DFT results

Formula; Symmetry; System; Functional; Remark; Result; measured
Ti3P-type Ta3Si; -; uniaxial strain ε = -1.6% along [001]; PBEsol; -; "density of states within about 0.4 eV of the Fermi energy 0.603 states/eV per atom; strain energy Es 3.450 meV/atom; uniaxial stress (tension positive) -3.995 GPa"; -
Zn2ZrTiO6; R3; -; PBEsol; -; formation enthalpy -2.5 eV per atom; -
orthorhombic ordered CoGe0.5Si0.5; Pmn21; -; PBEsol; -; mean atomic volume 12 A^3/atom; -
MoReS4; P-6m2; at 2 GPa; r2SCAN+rVV10; -; density of states within about 0.2 eV of the Fermi energy 0.500 states/eV per atom; -
BiSbTe3; -; two-dimensional (2D) nanosheet; HSE06@PBE; -; calculated bandgap energy 1.1 eV; -
orthorhombic SrFePt; Imma; uniaxial strain ε = +1.2% along [100]; PET-OMat-S (machine-learned potential); -; mean atomic volume 20 A^3/atom; -
Cs2CuF4; I4/mmm; -; PBE; -; "spin polarization P close to the Fermi level -99.55 %; largest on-site spin moment 0.712 Bohr magnetons"; -
tetragonal Mn6RuPtN2; P4/mmm; biaxially strained by -1.5% in the (001) plane; PBEsol; doubtful; mean atomic volume 11 A^3/atom; -
orthorhombic GaAl2; Immm; -; PET-MAD-S 1.6 (machine-learned potential); -; formation enthalpy 0.1 eV per atom; -
orthorhombic Mg3SmMnCu; Cmmm; -; PBE; -; "cell parameter a 13.00 angstrom; lattice constant b 20.15 angstrom; lattice parameter c 3.894 angstrom"; -
rhombohedral InGaTe3; R3c; -; PBE; -; mean atomic volume 31 A^3/atom; -
TlSe-type TlInSe2; -; -; HSE06@PBE; -; calculated bandgap energy 1.1 eV; band gap = 1.12 eV (thermal gap from electrical transport)
LuInGa2O6; R3; +1.6% biaxial strain in the (0001) plane; PBEsol; -; ε⊥ (normal to the (0001) plane) -1.378 %; -
InGaAsBi; Pmm2; -; MS2; doubtful; density of states within about 0.2 eV of the Fermi energy 0.075 states/eV per atom; -
MgHgSeTe; Pmm2; -; PET-MAD-S 1.6 (machine-learned potential); -; "isotropic shear modulus μ (Hill approximation) 10.95 GPa; Young's modulus E in the Hill approximation 30.21 GPa; VRH Poisson's ratio 0.380; longitudinal wave speed cL in a polycrystal 3.136 km s⁻¹; vt (polycrystal) 1.381 km s⁻¹; elastic Debye temperature θD 147.4 K"; -
orthorhombic Ti2CN; Imm2; -; vdW-DF-cx; -; "density of states within about 0.2 eV of the Fermi energy 0.676 states/eV per atom; average band velocity magnitude at EF 2.524 10⁵ m/s"; -